Q: What does PBEsol+SOC give for Fe1 Ni1 Pt10 (space group #10) (remark: not the ground state)?
A: The net spin moment is 0.36 μB/atom.

Task: estimate the vdW-DF-C09 result for Co2 Mo1 Ru3 (space group #187).
Answer: net spin moment 0.35 μB/atom

Q: What does WC give for Ti2Pt6B (space group Fm-3m)?
A: The net spin moment is 0.29 μB/atom.

Q: What does N12 give for Co3 Cu1 Ni2 (space group #156)?
A: The net spin moment is 0.94 μB/atom.

Q: What does r2SCAN meta-GGA give for Ru2Ir9Co (space group P4/mmm) (-0.5% biaxial strain in the (100) plane) (remark: doubtful)?
A: The net spin moment is 0.17 μB/atom.

Task: estimate the r2SCAN+rVV10 result for Ag5 Mn2 Sb1 (space group #139) (using the Pd5Mn2Sb cell parameters).
Answer: net spin moment 0.00 μB/atom

Task: estimate the DFT (PBEsol) result for Al5 Fe3 (space group #65).
Answer: net spin moment 0.12 μB/atom

Task: estimate the DFT (PBEsol) result for Al1 Ga1 Ni3 V1 (space group #25) (using the TaNi3AlGa cell parameters).
Answer: net spin moment 0.22 μB/atom

Task: estimate the r2SCAN meta-GGA result for Fe3AlGe2 (space group P6/mmm) (spins ferromagnetic).
Answer: net spin moment 0.99 μB/atom

Task: estimate the LDA (VWN) result for Co4 Mg1 Zn3 (space group #123).
Answer: net spin moment 0.61 μB/atom

Task: estimate the HSE06 hybrid DFT result for F6 Re1 Sn1 (space group #148).
Answer: net spin moment 0.38 μB/atom

Task: estimate the AM05 result for Fe1 Hf1 In1 Rh1 (space group #216) (using the HfFeRhAl cell parameters).
Answer: net spin moment 0.00 μB/atom

Q: What does HSE06 hybrid DFT give for Fe6Co (space group R-3m) (at 1.5 GPa)?
A: The net spin moment is 2.61 μB/atom.

Task: estimate the DFT (PBEsol) result for Co7 Ti1 (space group #225) (under biaxial strain of -1.5% in the (001) plane).
Answer: net spin moment 1.01 μB/atom

Task: estimate the DFT (PBEsol) result for Au4 Cr1 (space group #87) (up-up-down spin configuration).
Answer: net spin moment 0.24 μB/atom

Q: What does DFT (PBEsol) give for Al1 Fe2 Ga1 Ni12 (space group #139)?
A: The net spin moment is 0.69 μB/atom.

Q: What does DFT (PBEsol) give for NaCl-type AmP?
A: The net spin moment is 3.00 μB/atom.

Q: What does DFT (PBEsol) give for CoPtAl2 (space group P1)?
A: The net spin moment is 0.10 μB/atom.

Task: estimate the r2SCAN meta-GGA result for C1 Fe2 V1 (space group #33) (uniaxial [100] strain of -0.75%) (remark: doubtful).
Answer: net spin moment 0.85 μB/atom

Q: What does PBEsol+U+SOC give for Pu2O2S (space group P-3m1) (+1.6% uniaxial strain along [0001])?
A: The net spin moment is 1.86 μB/atom.

Q: What does DFT (PBEsol) give for Co1 Fe1 Mn1 Pt1 (space group #119) (remark: not the ground state)?
A: The net spin moment is 0.98 μB/atom.

Q: What does DFT (PBEsol) give for Co1 In1 Mn2 N1 (space group #123) (under biaxial strain of +1% in the (001) plane)?
A: The net spin moment is 0.68 μB/atom.

Task: estimate the r2SCAN meta-GGA result for Ag4 Co1 Cu3 (space group #156) (under biaxial strain of +1.5% in the (10-10) plane).
Answer: net spin moment 0.24 μB/atom

Task: estimate the DFT (PBEsol) result for Co1 Fe1 Ni1 Pt1 (space group #47) (uniaxial [010] strain of +0.5%).
Answer: net spin moment 1.39 μB/atom
Experiment gives unstrained Fe0.25Co0.25Ni0.25Pt0.25 (alloy, Fm-3m) a saturation moment per atom of 1.456 μB (50 K, isothermal magnetization curve).

Q: What does DFT (PBEsol) give for tetragonal Sr2NiWO6 (uniaxial [001] strain of +2%, laterally clamped)?
A: The net spin moment is 0.20 μB/atom.

Q: What does DFT (PBEsol) give for HfZrMoO6 (space group Cm)?
A: The net spin moment is 0.22 μB/atom.

Q: What does r2SCAN meta-GGA give for Fe1 Hf2 Pb1 (space group #63)?
A: The net spin moment is 0.26 μB/atom.

Q: What does DFT (PBEsol) give for Co1 Gd1 Pb1 Si2 (space group #39) (P = 10 GPa)?
A: The net spin moment is 1.37 μB/atom.

Q: What does DFT (PBEsol) give for Co4SiGe (space group Pmn21)?
A: The net spin moment is 0.18 μB/atom.

Q: What does DFT (PBEsol) give for As1 U1 (space group #194) (initial structure: NiAs type)?
A: The net spin moment is 1.26 μB/atom.

Q: What does SOGGA give for NiAgPt5 (space group R3m)?
A: The net spin moment is 0.17 μB/atom.

Task: estimate the HISS result for Mn1 Pb4 Se2 Te3 (space group #107) (remark: not the ground state).
Answer: net spin moment 0.50 μB/atom